Computed values

formula; symmetry; functional; result; experiment
WRh6Pt2; C2/m; r2SCAN; mean imaginary part of the interband dielectric function from 800 to 2500 nm 103; -
C7H14Cl2N6OS2; P-1; r2SCAN+rVV10; ΔEf -0.23 eV atom⁻¹; -
Ce3Ru4Al12; P63/mmc; r2SCAN; volume 17.1 Å³ per atom; volume = 17.14 Å³/atom (diffraction)
Ti2Ru3Ga; P4/mmm; r2SCAN; "reflectance at 450 nm 59 %; reflectance at 550 nm 56 %; reflectance at 633 nm 53 %; reflectance at 650 nm 53 %"; -
Ti2Ir2Sn; P4/mbm; r2SCAN; "ħω_p (intraband, unscreened) 2.53 eV; lowest-energy plasmon 13.68 eV; αs (opaque sample) 41 %; daylight transmittance of a 10 nm film 12 %; bandwidth of hyperbolic dispersion 0.00 eV; mean imaginary part of the interband dielectric function from 800 to 2500 nm 44"; -
C16H14N2O4S; P21; r2SCAN+rVV10; "electric field gradient Vzz at S 5.19 ×10²¹ V/m²; η of the EFG at S 0.13; modulus of the sulfur nuclear quadrupole coupling e²Qq/h 8.71 MHz; highest nuclear quadrupole resonance frequency of sulfur 4.37 MHz"; -
SrAgZn2Sn; Imm2; r2SCAN; "unscreened plasma frequency 5.25 eV; square root of the mean-square Fermi velocity 8.12 ×10⁵ m/s; electrical resistivity times electron MFP 15.5 ×10⁻¹⁶ Ω m²; minimum plasma frequency 4.71 eV; largest intraband plasma frequency 6.05 eV; ρ0λ along the best axis 13.3 ×10⁻¹⁶ Ω m²"; -
Bi2MnGaO6; P1; r2SCAN+U; manganese site moment 3.33 μB; -